a learned potential, at 300 K with vibrations, on a structure that the potential relaxed and DFT didn't run on MoB3 (space group R-3m) finished: finite-temperature volume V at 300 K (MLIP, vibrations included) = 9.17 Å³ per atom
a learned potential, at 300 K with vibrations, on a structure that the potential relaxed and DFT didn't run on oP10-CrB4 finished: finite-temperature volume V at 300 K (MLIP, vibrations included) = 7.40 Å³ per atom [measured: CrB4 (Immm): volume = 7.45 Å³/atom (diffraction)]
a learned potential, at 300 K with vibrations, on a structure that the potential relaxed and DFT didn't run on rock-salt ZrN (space group Fm-3m) finished: finite-temperature volume V at 300 K (MLIP, vibrations included) = 11.94 Å³ per atom [measured: volume = 11.99 Å³/atom (diffraction)]
a learned potential, at 300 K with vibrations, on a structure that the potential relaxed and DFT didn't run on CrB-type YSi (space group Cmcm) finished: finite-temperature volume V at 300 K (MLIP, vibrations included) = 21.47 Å³ per atom